Computed values

Calculations on AgSb$_3$ [P4/mmm, #123] with SG4 yield a density of states within about 0.2 eV of the Fermi level of 0.468 states/eV per atom and a mean Fermi velocity of 9.479 10⁵ m/s.

Calculations on Pb$_2$TiSiO$_6$ [P4/mmm, #123] with SCAN (remark: doubtful: it includes the strain energy of another functional's geometry) yield a formation energy of -2.29 eV per atom.

Calculations on HgCd$_3$O$_4$ [Pmmm, #47] (under uniaxial strain of +3% in the [010] direction) with DFT (r2SCAN) yield a lattice constant a of 3.327 Å, a lattice constant b of 4.863 Å, a lattice constant c of 6.667 Å, a density of 9.267 g/cm³, a mean distance to the nearest neighbour of 2.341 Å and a shortest distance from Hg to its first shell of neighbours of 2.405 Å.

Calculations on gamma-indium monoselenide [R3m, #160] (sheared by +2.25% between the [1$\bar{1}$00] and [11$\bar{2}$0] axes) with r²SCAN+D3(BJ) (remark: without LO-TO splitting) yield a highest zone-center phonon of 228 cm⁻¹. Measurements on unstrained InSe (gamma (layered), R3m) find a highest zone-centre phonon of 227 cm⁻¹ (Raman).

Calculations on PtSeSO8 [Cm] (+0.8% biaxial strain in the (010) plane) with PET-OMat-S+D3(BJ) (machine-learned potential) yield a volume of 14.1 Å³ per atom.

With DFT-PBEsol, we obtain for ZrPtZn2 [Cmcm] a bulk modulus of 142 GPa.

Calculations on In$_3$GaAsP$_3$ [R3m, #160] with DFT (LDA) yield a volume of 24.2 Å³ per atom.

Calculations on Lu6AlGaN2 [Fm-3m] with DFT-PBEsol yield a formation energy of -1.03 eV per atom.

With DFT (r2SCAN), we obtain for sodium ozonide (NaO$_3$) [P2$_1$, #4] (P = 5 GPa) (remark: without LO-TO splitting) a highest zone-center phonon of 1098 cm⁻¹.

Calculations on CaIr$_2$SiP [I4mm, #107] with BEEF-vdW yield a volume of 16.5 Å³ per atom.

With DFT (r2SCAN), we obtain for InS [Pnnm] a static dielectric constant of 13.6.

With PET-OMAD-S (machine-learned potential), we obtain for SrAgSn [Imm2] a volume of 26.2 Å³ per atom.

With EV93, we obtain for CdMg$_2$S$_2$Se [Cmc2$_1$, #36] a calculated smallest direct gap of 3.130 eV.

With hybrid DFT (HSE06), we obtain for Nb$_3$C$_2$As [P6$_3$/mmc, #194] a formation energy of -0.71 eV per atom.

Calculations on SrSc$_2$ZrO$_6$ [P$\bar{3}$m1, #164] with DFT-PBEsol yield a volume of 13.5 Å³ per atom.

Calculations on KLaSTe [R3m, #160] with AM05 yield a calculated smallest direct gap of 2.158 eV.

Calculations on LuMn$_2$O$_6$ [P$\bar{3}$1m, #162] with optB88-vdW yield a density of states within about 0.2 eV of the Fermi level of 0.502 states/eV per atom, a spin polarisation near the Fermi level of 100 % and a largest spin moment on one atom of 2.393 μB.

Calculations on CdSrO2 [R-3m, rhombohedral] with DFT-PBEsol (remark: doubtful) yield a hole mass (harmonic mean over directions) of 0.978 m_e.

Calculations on Rh$_2$CdHg$_3$ [Cmmm, #65] (+3% axial strain along [010] at fixed cross-section) with PET-OMat-S (machine-learned potential) (remark: without LO-TO splitting) yield a highest zone-center phonon of 146 cm⁻¹.

With DFT (r2SCAN), we obtain for Ca$_3$FeNb$_2$O$_9$ [P$\bar{3}$m1, #164] a formation energy of -2.86 eV per atom.

Calculations on AsPO$_4$ [Cmcm, #63] with DFT (r2SCAN) yield a hole mass (harmonic mean over directions) of 0.738 m_e.

With DFT (r2SCAN), we obtain for MgIn$_2$ZrN$_4$ [I$\bar{4}$2m, #121] a lattice constant a of 4.931 Å, a lattice constant c of 9.797 Å, a density of 5.594 g/cm³ and a mean distance to the nearest neighbour of 2.104 Å.

With r²SCAN+rVV10+SOC, we obtain for CsAg$_2$RhF$_6$ [R$\bar{3}$, #148] (+1.6% axial strain along [11$\bar{2}$0] at fixed cross-section) an energy relative to the unstrained cell of 1.085 meV/atom and a uniaxial stress, positive in tension of 1.249 GPa.

Calculations on lead metasilicate (PbSiO$_3$) [Pm$\bar{3}$m, #221] ((001)-plane biaxial strain: -1.5%) with hybrid DFT (HSE06) yield a calculated band gap of 2.74 eV.